DFT results

Compound	Symmetry	System	Functional	Volume [Å³ per atom]	expt.
CdZn2O3	Cm	+2.25% [100] uniaxial strain	GGA-PBE	13.8	-
YZrFe2Co2	Imm2	-	MACE-MPA-0 (machine-learned potential)	15.0	-
Pd4GePb	P-6m2	-	SevenNet-l3i5 (machine-learned potential)	16.9	-
BST50	P4/mmm	-	GGA-PBEsol	12.2	-
Ba2LiInO4	P4/mmm	-	SevenNet-0 (machine-learned potential)	18.7	-
ZrTiGe4O12	C2	-	MACE-MPA-0 (machine-learned potential)	14.1	-
TiFe3Co2	Cmmm	-1% biaxial strain in the (010) plane	PET-OMat-S (machine-learned potential)	11.9	-
AlB3N4	Imm2	P = 0.5 GPa	PBE+D3(BJ)	9.7	-
Tl2MnCoBr6	P-3m1	-	PET-OMat-S (machine-learned potential)	30.7	-
Heusler MnNi2Ge	Fm-3m	P = 7.5 GPa	GGA-PBEsol	11.3	-
ScBi2TiO6	R3	-	PET-OMat-S (machine-learned potential)	13.3	-
CsCl-type ruthenium monosilicide	-	-	r²SCAN	12.4	-
silicon dioxide	I4_1/amd	-	PBE+D3(BJ)	8.8	SiO2 (P3221): volume = 12.56 Å³/atom (298 K, diffraction)
MgHg2S3	Pmn2_1	-	PET-OMAD-S (machine-learned potential)	24.3	-
HfZrTi2Te8	P2/m	-	PBE+D3(BJ)	26.7	-
trigonal Te	P3121	-	vdW-DF-C09	32.3	volume = 33.94 Å³/atom (diffraction)
Ca2Hg2CSe	P-6	-	GGA-PBE	22.5	-
Cr3TaCN3	P3m1	+1.6% [0001] uniaxial strain	GGA-PBEsol	8.8	-
LAO	P3m1	-	SevenNet-l3i5+D3(BJ) (machine-learned potential)	13.3	LaAlO3 (Pm-3m): volume = 11.11 Å³/atom (diffraction)
3C-silicon carbide	F-43m	biaxially strained by +2% in the (111) plane	rSCAN	10.7	unstrained SiC (F-43m): volume = 10.35 Å³/atom (diffraction)
HfMoC2	P4/mmm	-	PET-OMat-S (machine-learned potential)	11.4	-
RhPtGa2	P4/mmm	-	GGA-PBEsol	14.1	-
V3Se4	C2/m	AFM, alternating (010) planes	GGA-PBEsol	17.1	V3Se4 (C2/m): volume = 18.24 Å³/atom (diffraction)
Hf2Zr2C3N	R-3m	biaxially strained by -2.4% in the (0001) plane	GGA-PBEsol	11.9	-